Compound	Space group	System	measured	Functional	Bulk modulus B [GPa]
SrIr2GeAs	P4/nmm	-	-	r²SCAN	68
BeTaB	Pnma	-	-	r²SCAN	240
NiPr2SiO6	R-3	-	-	r²SCAN	196
EuKS2	R-3m	-	-	r²SCAN+rVV10	42
BePt	P6_3/mmc	-	-	r²SCAN	191
A15 IrMo3	-	-	-	GGA-PBE	282
chalcopyrite CuGaTe2	I-42d	-	bulk modulus = 51.5 GPa (from speeds of sound)	r²SCAN	55
Gadox (gadolinium oxysulfide)	-	-	-	r²SCAN	121
B2 YIr	Pm-3m	-	-	GGA-PBE	131
LiLuF4	I41/a	-	bulk modulus = 85 GPa (tetragonal I4_1/a, Birch-Murnaghan fit to experimental P-V data)	r²SCAN	93
TiTa2V6	P-3m1	-	-	GGA-PBE	179
InPdSc	P-62m	-	-	r²SCAN	105
Re3BC	P6_3mc	-	-	r²SCAN	401
Na2SiS3	Cc	-	-	r²SCAN+rVV10	32
Al4Pt3Ba	P4/mmm	-	-	r²SCAN	75
MnTcF6	R-3	-	-	r²SCAN	22
HgBr2	Pa-3	-	-	r²SCAN+rVV10	14
HfGa2	I41/amd	-	-	GGA-PBE	105
Mo5Ba2O6N3	P-4m2	-	-	r²SCAN	217
SnTi3B4	R-3m	-	-	r²SCAN	187
Bi2SnCa3Li4	I4mm	-	-	r²SCAN+rVV10	34
cubic lanthanum titanium trioxide	Pm-3m	no spin	-	GGA-PBE	183
Sc2Ni2Ge	P4/mbm	-	-	r²SCAN	118
SnTi5C3S	R3m	-	-	r²SCAN	175